Ge$_{2}$Y$_{2}$Te$_{5}$ [P$\bar{3}$m1] by LDA → calculated smallest direct gap 0.887 eV
CaZrSi$_{2}$ [Amm2], -1% (001) biaxial strain by GGA-PBEsol → lattice constant a 3.686 Å, lattice parameter b 4.010 Å, c lattice constant 10.38 Å, mass density 4.056 g/cm3, nearest-neighbor distance averaged over all atoms 2.608 Å, distance from zirconium to the closest atom in its first coordination shell 2.778 Å
GaAlNP [Pmm2], uniaxially strained by +0.5% along [100] by MACE-MPA-0 (machine-learned potential) → strain energy E$_{s}$ 0.143 meV per atom, uniaxial stress (+ tensile, − compressive) 0.594 GPa
ScBiIn2O6 [P-3m1] by GGA-PBEsol → enthalpy of formation -1.9 eV atom⁻¹
YNbO$_{4}$ [P$\bar{4}$m2], external pressure of 10 GPa by r²SCAN → volume per atom 11 Å^3/atom [lab value: YNbO4 (C2/c) at ambient pressure: volume 12.22 Å³/atom (diffraction)]
CsFe$_{2}$SiAs [I4mm], +1.5% equibiaxial strain in (001), other strain components zero by GGA-PBEsol → calculated band gap 0.0 eV
Ca$_{3}$Hf$_{3}$Cd$_{2}$C$_{2}$ [P$\bar{4}$m2], +3% equibiaxial strain in (001), other strain components zero by r²SCAN (remark: doubtful) → strain energy E$_{s}$ 21.78 meV per atom
WSTe [R3m] by HSE06@PBE → calculated smallest direct gap 2.175 eV
TaVO5 [P21/m] by r²SCAN → m$_{h}$* (harmonic average over directions) 2.421 mₑ
In4TeSeS2 [P3m1] by PET-OMAD-S+D3(BJ) (machine-learned potential) → isotropic shear modulus μ (Hill approximation) 15.80 GPa, E$_{Hill}$ 41.17 GPa, elastic modulus C$_{11}$ 65.62 GPa, elastic modulus C$_{12}$ 26.31 GPa, elastic modulus C$_{13}$ 19.13 GPa, elastic modulus C$_{33}$ 55.81 GPa
CdZnTe$_{2}$ [R3m] by GGA-PBEsol → ΔE relative to P$\bar{4}$m2 7.23 meV per atom
W2MoReS8 [P3m1], at 4 GPa by PBE+D3(BJ) → volume per atom 16 Å^3/atom